Computed values

Se6Sn2Ti [#164], neutral Li(i), 36-atom cell, from the pure elements; DFT (LDA) (remark: doubtful: it includes the strain energy of another functional's geometry); defect formation energy -1.95 eV
marcasite-type RuSb2, (100)-oriented surface, 6.0 Å film; PET-OMAD-S (machine-learned potential); surface energy 1.75 J/m2
A15 SnTa3; r2SCAN+rVV10 (remark: doubtful); density of states within about 0.4 eV of the Fermi level 0.857 states/eV per atom
Sn [#206]; DFT (PBEsol) (remark: doubtful); density of states within about 0.2 eV of the Fermi level 0.361 states/eV per atom
beta-GaS [P63/mmc], sheet, 4 layers; DFT (r2SCAN); computed smallest direct gap 2.386 eV; vs experimental value: bulk GaS (P63/mmc): smallest direct gap = 2.92 eV (modulated reflectance at room temperature)
SeTeW [#186], 2D sheet, 3 layers; HSE03; computed smallest direct gap 0.226 eV
MoPt2, (001) thin film, about 12 Å thick, with Ni for the outermost Pt; optB88-vdW; work function 5.29 eV
orthorhombic B2Ru, Au(Ru), 1 in 8; PET-OMat-S (machine-learned potential); substitution energy 3.98 eV
GaIn3S4 [#6]; DFT (PBEsol); hole mass (harmonic mean over directions) 0.406 m_e; shear modulus (Hill average) 22.16 GPa; Young's modulus (Hill average) 54.59 GPa; highest zone-centre vibration of the computed cell 337.9 cm⁻¹; energy of mixing from InS and GaS in the Pnnm structure 9.320 meV/atom; Poisson's ratio (Hill average) 0.232
SrSi2 [P4132], neutral Sr vacancy, 24-atom cell, Sr-rich; PET-OMAD-S (machine-learned potential); defect formation energy 2.53 eV
SeTa2 [#129], Hf(Ta) (8-fold site), 1 in 16; PBE+D3(BJ); substitution energy -1.10 eV
rock-salt RbBr [Fm-3m], (110) surface, 14.5 Å film; PBE0@PBE; electron affinity 1.09 eV
GeO2, (100) film, about 11 Å thick, with Se for the outermost O; DFT (PBEsol); mean distance to the nearest neighbour 1.971 Å; height between the outermost atoms 12.54 Å; distance from a replaced site to the nearest atom of the rest of the film 2.489 Å
MgO6Sn2Zn [#146]; DFT (PBEsol); hole mass (harmonic mean over directions) 2.028 m_e; shear modulus (Hill average) 63.50 GPa; Young's modulus (Hill average) 167.7 GPa; elastic constant C11 289.2 GPa; elastic constant C12 135.8 GPa; elastic constant C13 89.64 GPa
cubic diamond (C), (110)-oriented surface, 3.8 Å film, hydrogen-capped; DFT (PBE); surface energy relative to the bulk and H2 molecules -0.811 J/m²
Cu2O2Sr [#141]; PBEsol+D3(BJ); computed widest gap near the Fermi level 1.613 eV; computed gap between filled and empty levels 1.613 eV; vs experimental value: band gap = 3.3 eV (tetragonal, direct)